## intermetallic MnCuPt6 (#139)
r²SCAN results
remark: doubtful: it includes the strain energy of another functional's geometry
formation energy per atom: -0.3 eV per atom

## C15 ZrCr2 (Fd-3m), +3% biaxial strain in the (111) plane
LAK results
mean density of states in a window of roughly ±0.2 eV centred on EF: 0.581 states/eV per atom

## tantalum molybdenum chromium nitride Ta2MoCrN4 (#187)
PBEsol+DMFT results
largest persistent d-electron local moment in the paramagnet: 0.717 Bohr magnetons
largest equal-time local magnetic moment of any d shell: 2.040 Bohr magnetons
quasiparticle mass renormalisation: 1.427

## I4 K1 Sb1 (#12)
LDA results
remark: doubtful
harmonic average of the effective mass of holes over crystal directions: 0.619 m_e

## Ti2Ag (I4/mmm), -0.75% uniaxial strain along [001]
r²SCAN+D3(BJ) results
mean density of states in a window of roughly ±0.2 eV centred on EF: 0.553 states/eV per atom
average electron speed at the Fermi level: 3.848 10⁵ m/s
energy relative to the unstrained structure: 0.001 meV atom⁻¹
stress along the uniaxial loading direction (positive for tension): -0.405 GPa

## Mo1 Pt1 Se3 Te1 (#6)
r²SCAN+rVV10 results
atomic volume: 23 Å3/atom

## intermetallic RuPtCuAl (#216)
r²SCAN results
remark: doubtful; without LO-TO splitting
maximum zone-center phonon frequency (no LO-TO splitting): 250 cm-1

## intermetallic Nd3Pt2In3 (#189)
PBEsol results
magnetic moment: 1.3 μB/atom

## intermetallic TaMnIr2 (#47)
LDA results
remark: not the ground state
magnetic moment: 0.0 μB/atom

## palladium platinum silicide PdPt3Si4 (#2), ε_[100] = -3%, uniaxial
PBEsol results
atomic volume: 15 Å3/atom

## L12 CoPt3, biaxial ε∥ = +2%, (110) plane
AM05 results
calculated Eg: 0.0 eV

## C5H3IN2O2 (#1), at a pressure of 4 GPa
r²SCAN+D3(BJ)-ATM+SOC results
remark: doubtful
me*: 2.30 m_e

## intermetallic TaCo2Al5 (#139)
PBEsol+DMFT results
largest persistent d-electron local moment in the paramagnet: 0.078 Bohr magnetons
largest equal-time local magnetic moment of any d shell: 1.302 Bohr magnetons
quasiparticle mass renormalisation: 1.283

## BaAg2GeSe3S (Cm), +0.75% biaxial strain in the (010) plane
r²SCAN results
atomic volume: 26 Å3/atom

## Rb2AgYF6 (Fm-3m), on the lattice of Rb2KYF6
PBEsol results
median photon energy hν for optical transitions: 12.50 eV

## intermetallic Sc2Sn (#129)
r²SCAN results
calculated Eg: 0.0 eV

## Cr3Si-type Nb3Si, biaxial ε∥ = -2.4%, (111) plane
PET-OMat-S (machine-learned potential) results
atomic volume: 16 Å3/atom
observed: unstrained Nb3Si (Pm-3m): volume = 18.79 Å³/atom (diffraction)

## strontium tungsten tin oxide Sr4WSnO8 (#123), ε_[100] = +1.5%, uniaxial
LDA results
mean density of states in a window of roughly ±0.4 eV centred on EF: 0.213 states/eV per atom

## Os2PO5 (I41/amd), -2% uniaxial strain along [001]
TASK results
mean density of states in a window of roughly ±0.4 eV centred on EF: 0.100 states/eV per atom

## Pd4Ag (R-3m), +1% uniaxial strain along [11-20]
PBEsol+DMFT results
largest persistent d-electron local moment in the paramagnet: 0.156 Bohr magnetons
largest equal-time local magnetic moment of any d shell: 0.744 Bohr magnetons
quasiparticle mass renormalisation: 1.273

## 2H-LiTaS2 (#194)
PBEsol results
atomic volume: 15 Å3/atom

## tantalum oxide Ta2O5 (#55), ε_[100] = -2%, uniaxial
r²SCAN results
me*: 0.75 m_e

## Ge1 O5 Sc2 (#15)
PET-OMat-S (machine-learned potential) results
atomic volume: 13 Å3/atom
observed: volume = 12.69 Å³/atom (diffraction)

## K6 O1 Se2 (#164), +3% shear deformation between [1-100] and [0001]
HSE06+BSE results
median photon energy hν for optical transitions: 4.992 eV

## calcium cobalt silver silicide CaCoAgSi2 (#119)
r²SCAN results
elastic stiffness constant C13: 67.02 GPa
elastic stiffness constant C33: 189.8 GPa
elastic stiffness constant C44: 63.91 GPa
largest local magnetic moment (spin contribution): 1.501 Bohr magnetons
VRH Poisson's ratio: 0.242
polycrystalline longitudinal elastic wave velocity vl: 5.903 km s⁻¹

## Ge1 O4 Si1 (#43)
rigid-ion Morse (force field) results
atomic volume: 15 Å3/atom

## RbVP2O8 (C2/m)
r²SCAN results
remark: doubtful
me*: 1.50 m_e

## Cl2 F1 La1 (#194), biaxially strained by +1.6% in the (0001) plane, cell otherwise fixed
HSE06+D3 results
remark: doubtful: two programs disagree under rev-vdW-DF2
calculated Eg: 6.0 eV

## mercury zinc sulfide HgZn6S7 (#160)
PET-MAD-S 1.6 (machine-learned potential) results
Hill-averaged shear modulus GH: 29.26 GPa
Hill-averaged Young's modulus: 77.23 GPa
elastic stiffness constant C11: 115.4 GPa
elastic stiffness constant C12: 49.77 GPa
elastic stiffness constant C13: 44.59 GPa
elastic stiffness constant C33: 135.0 GPa

## intermetallic Ti6CuGa2 (#189)
PBEsol results
mean density of states in a window of roughly ±0.2 eV centred on EF: 1.096 states/eV per atom

## Ir7 Sb1 (#225)
r²SCAN-L results
mean density of states in a window of roughly ±0.4 eV centred on EF: 0.740 states/eV per atom

## cesium barium tin telluride Cs2BaSn2Te4 (#12)
PBEsol results
me*: 0.24 m_e